Within PBEsol+DMFT at 600 K, paramagnetic, V2ThO6 [#12] (double counting: following, kelvin: 600) is found to have a calculated energy gap of the paramagnetic state from dynamical mean-field theory of 0.0 eV, a largest PM-state long-lived site magnetic moment along one axis calculated with DMFT of 1.0 Bohr magnetons and a largest single-axis instantaneous local moment from dynamical mean-field theory of 1.55 Bohr magnetons. Within DFT-r2SCAN, PuBaRb2O6 [#148] is found to have a calculated Eg of 0.63 eV. CeCoIn5 [P4/mmm] was studied in DFT-r2SCAN, where its cell volume per atom equals 23.0 Å3/atom. As measured, it has a volume of 22.80 Å³/atom (diffraction). Hg2CuTe2I [#36] was studied in DFT-HSE06, where its calculated minimum direct band gap equals 1.00 eV. Within PBEsol+DMFT at 600 K, paramagnetic, LiMnO2 [Pmmn] (double counting: following, kelvin: 600) is found to have a DMFT gap in the paramagnetic phase of 1.8 eV, a largest PM-state long-lived site magnetic moment along one axis calculated with DMFT of 3.9 Bohr magnetons and a largest single-axis instantaneous local moment from dynamical mean-field theory of 3.96 Bohr magnetons. Within DFT-HSE06, Cs2OHI [#11] is found to have a calculated Eg of 4.68 eV. Within DFT-HSE06, strontium diazenide [#139] is found to have a largest site-resolved magnetic moment of 0.29 Bohr magnetons and a saturation magnetic polarisation Js of 0.00 T. Within DFT-PBE, CrOF [#31] is found to have a calculated Eg of 0.91 eV.